According to DD-r²SCANH, Hg substituting for Au in FrAuSe in Cmcm (12.5% Hg) (remark: doubtful) has a computed width of the largest electronic gap close to E_F of 1.815 eV.

According to B1WC, a Te substitutional on Se in stannite Ag2CdSnSe4 (1 in 20) has a computed width of the largest electronic gap close to E_F of 0.728 eV and a computed HOMO-LUMO gap of 0.728 eV.

According to DFT-PBEsol, a P substitutional on O (site 4 of 4) in Ca1 O6 Sr1 Ti2 in Pmc2_1 (1 in 24) (remark: doubtful) has a computed width of the largest electronic gap close to E_F of 0.797 eV.

According to DD-RSH-CAM, InAl4N5 in Imm2 has a computed width of the largest electronic gap close to E_F of 4.062 eV and a computed HOMO-LUMO gap of 4.062 eV. Experimentally, Al0.8In0.2N (alloy, P63mc) has a band gap of 4.44 eV (film, in the basal plane, 300 K, spectroscopic ellipsometry).

According to DFT-HSE06, a neutral F vacancy (2-fold site) in VInSbF6 in P3 (27-atom cell) has a computed width of the largest electronic gap close to E_F of 1.431 eV, a computed HOMO-LUMO gap of 0.156 eV, a net magnetic moment of the simulation cell (spin only) of 8 Bohr magnetons and a max. atomic spin moment m_s of 2.376 Bohr magnetons.

According to DFT-HSE06, P substituting for O in MgAl2O4 spinel in Fd-3m (1 in 32) has a computed width of the largest electronic gap close to E_F of 3.140 eV, a computed HOMO-LUMO gap of 0.782 eV, a net magnetic moment of the simulation cell (spin only) of 1 Bohr magnetons and a max. atomic spin moment m_s of 0.328 Bohr magnetons.

At the BLYP level, a Te substitutional on I (site 2 of 2) in a sheet of Bi2 I2 S1 Se1 (1 in 12) shows a computed width of the largest electronic gap close to E_F of 1.514 eV and a computed HOMO-LUMO gap of 0.125 eV.

According to DFT-HSE06, a neutral Ga-on-In antisite (site 2 of 2) in In2GaAl3Sb6 in P1 (36-atom cell) has a computed width of the largest electronic gap close to E_F of 1.157 eV and a computed HOMO-LUMO gap of 1.157 eV.

At the DFT-HSE06 level, a Mo substitutional on Ti in ilmenite NiTiO3 in R-3 (25% Mo) (remark: not the ground state; doubtful) shows a computed width of the largest electronic gap close to E_F of 1.520 eV, a computed HOMO-LUMO gap of 1.520 eV, a net magnetic moment of the simulation cell (spin only) of 6 Bohr magnetons and a max. atomic spin moment m_s of 1.708 Bohr magnetons.

At the DFT-HSE06 level, Ba2 Cu2 S1 Se2 in C2/m shows a computed width of the largest electronic gap close to E_F of 2.027 eV and a computed HOMO-LUMO gap of 2.027 eV.

According to PBE0, a Ga substitutional on Ge in Al2 Ge2 O8 Sr1 in P-3 (12.5% Ga) has a computed width of the largest electronic gap close to E_F of 3.260 eV, a computed HOMO-LUMO gap of 3.238 eV, a net magnetic moment of the simulation cell (spin only) of 1 Bohr magnetons and a max. atomic spin moment m_s of 0.704 Bohr magnetons.

According to r²SCAN+D3(BJ), a neutral Zn-site vacancy (site 2 of 5) in Cd2 S6 Se1 Zn5 in R3m (42-atom cell) (remark: doubtful: the moment doesn't fit the electron count, so bands are partly filled on this k-mesh) has a computed width of the largest electronic gap close to E_F of 1.396 eV and a computed HOMO-LUMO gap of 0.000 eV.

At the DFT-HSE06 level, Ga substituting for Cd in Pb3CdSSe3 in P1 (1 in 4) (remark: doubtful: the cells may differ in a second way, such as a distortion that only some of them made, so their differences needn't come from the stated change) shows a computed width of the largest electronic gap close to E_F of 0.714 eV.

According to GW (G₀W₀@r²SCAN), a neutral V-on-Mg antisite (site 2 of 3) in Mg3VO4 in P2/c (32-atom cell) has a computed width of the largest electronic gap close to E_F of 2.687 eV and a computed HOMO-LUMO gap of 2.687 eV.

According to HISS, a C substitutional on N (site 2 of 2) in Cd1 N2 Si1 in Pna2_1 (1 in 16) (remark: doubtful) has a computed width of the largest electronic gap close to E_F of 1.836 eV.

According to CAM-B3LYP, a neutral Cd-site vacancy in Cd2 O1 Rb2 Se2 in C2/m (28-atom cell) (remark: doubtful: the moment doesn't fit the electron count, so bands are partly filled on this k-mesh) has a computed width of the largest electronic gap close to E_F of 1.144 eV, a computed HOMO-LUMO gap of 0.000 eV, a net magnetic moment of the simulation cell (spin only) of 1 Bohr magnetons and a max. atomic spin moment m_s of 0.865 Bohr magnetons.

At the DD-PBE0 level, a neutral Sr vacancy (site 2 of 3) in Sr4Bi2O in P21/m (28-atom cell) shows a computed width of the largest electronic gap close to E_F of 0.802 eV and a computed HOMO-LUMO gap of 0.802 eV.

According to revPBE0, a neutral Rb-site vacancy in Cs2 Cu1 K2 Rb1 Sb2 in R-3m (32-atom cell) (remark: doubtful: the cell, or its vacuum, may be too small for this result) has a computed width of the largest electronic gap close to E_F of 1.563 eV and a computed HOMO-LUMO gap of 0.712 eV.

According to DFT-r2SCAN, a neutral As-site vacancy (site 1 of 5) in As5 Ga8 P3 in R3m (48-atom cell) (remark: doubtful) has a computed width of the largest electronic gap close to E_F of 0.282 eV.

According to DFT-HSE06, a Ge substitutional on Al (site 5 of 8) in Al8 As7 Sb1 in Cm (1 in 16) has a computed width of the largest electronic gap close to E_F of 1.033 eV and a computed HOMO-LUMO gap of 0.000 eV.

At the evGW0@r²SCAN level, a Co substitutional on Ge in α-GeSe (1 in 16) shows a computed width of the largest electronic gap close to E_F of 1.371 eV and a computed HOMO-LUMO gap of 1.371 eV. In experiments on undoped GeSe (orthorhombic, Pnma), the band gap is 1.16 eV.

At the DFT-HSE06 level, Sb substituting for Zr in a sheet of ZrNbSe4 (1 in 6) shows a computed width of the largest electronic gap close to E_F of 0.389 eV and a computed HOMO-LUMO gap of 0.000 eV.

According to DFT-r2SCAN, a Sb substitutional on S (3-fold site) in Cu2 S4 Tl2 Zr1 in P-1 (1 in 12) (remark: doubtful: the moment doesn't fit the electron count, so bands are partly filled on this k-mesh) has a computed width of the largest electronic gap close to E_F of 0.421 eV and a computed HOMO-LUMO gap of 0.000 eV.

According to DFT-PBEsol, Ba2 Bi1 Ca2 S1 Sb1 in I4mm has a computed width of the largest electronic gap close to E_F of 0.438 eV and a computed HOMO-LUMO gap of 0.438 eV.